Calculated properties

DFT-HSE06 run on orthorhombic perovskite YScO3, (001) face, 5.4 Å thick film finished: calculated minimum vertical band gap = 4.832 eV
HSE06+D3 run on Mg2SeI2 in P-3m1, free-standing 2D crystal, number of layers: 2 finished: calculated minimum vertical band gap = 3.951 eV
HSE06@PBE run on pyrite-type MgTe2 in Pa-3, (110) surface, 9.9 Å film finished: calculated minimum vertical band gap = 1.795 eV
HISS run on laurionite-type SrHOI, (110) face, 9.2 Å thick film finished: calculated minimum vertical band gap = 4.848 eV
DFT-HSE06 run on ordered K0.8Na0.2At in R-3m, (11-20) face, 5.0 Å thick film finished: calculated minimum vertical band gap = 3.919 eV
DFT-HSE06 run on CaAg2TeSe4 in Imma, (110) face, 5.7 Å thick film finished: calculated minimum vertical band gap = 1.742 eV
DFT-HSE06 run on LiO in P-6m2, (11-20) face, 7.8 Å thick film finished: calculated minimum vertical band gap = 3.832 eV [measured: bulk LiO (P63/mmc): optical gap 3.0 eV (powder, 295 K, UV/Vis diffuse reflectance)]
r2SCAN+D3(BJ) run on SnPtS3Se in Cm, sheet, 2 layers finished: calculated minimum vertical band gap = 1.686 eV
DFT-HSE06 run on KCaSbI6 in P312, (11-20) face, 7.8 Å thick film finished: calculated minimum vertical band gap = 3.207 eV
TASK run on In2Ga2BAs5 in I-4m2 finished: calculated minimum vertical band gap = 0.527 eV
DFT-PBEsol run on SrCaSn, slab model of the (110) surface, film thickness ~11 Å finished: calculated minimum vertical band gap = 0.595 eV
HISS run on BeZn3SeTe3 in Cm, (010) surface, 10.3 Å film finished: calculated minimum vertical band gap = 3.070 eV
sX-LDA run on Rb2KRhCl6 in P-3m1 finished: calculated minimum vertical band gap = 3.724 eV
r2SCAN+D3(BJ) run on AcZnPO in P4/nmm, (100) face, 14.3 Å thick film finished: calculated minimum vertical band gap = 1.269 eV
DFT-r2SCAN run on Sc2Te3 in C2/c finished: calculated minimum vertical band gap = 0.646 eV
DFT-PBEsol run on SbSeO in C2 finished: calculated minimum vertical band gap = 0.920 eV
vdW-DF3-opt2 run on SrCaMgAsSb in Cmc21 finished: calculated minimum vertical band gap = 1.152 eV
DFT-HSE06 run on In2Ga2S5Se in C2, (100) face, 9.3 Å thick film (remark: doubtful: the cells may differ in a second way, such as a distortion that only some of them made, so their differences needn't come from the stated change) finished: calculated minimum vertical band gap = 2.628 eV
DFT-HSE06 run on NaGeBiTe3 in P3m1, (11-20) face, 6.5 Å thick film finished: calculated minimum vertical band gap = 1.209 eV
DFT-HSE06 run on Bi2Te2Se in P21/m finished: calculated minimum vertical band gap = 0.916 eV [measured: Bi2Te2Se (R-3m): band gap 0.3 eV]
HISS run on InGaSeTe in P3m1, free-standing 2D crystal, number of layers: 2 finished: calculated minimum vertical band gap = 1.198 eV
DFT-HSE06 run on RbAu2PSe4 in I222, (001) face, 13.1 Å thick film finished: calculated minimum vertical band gap = 2.592 eV
HISS run on CsCaSbBr6 in P312 finished: calculated minimum vertical band gap = 4.160 eV
HISS run on Cd3ZnS3Te in Cm, (010) surface, 8.3 Å film finished: calculated minimum vertical band gap = 3.073 eV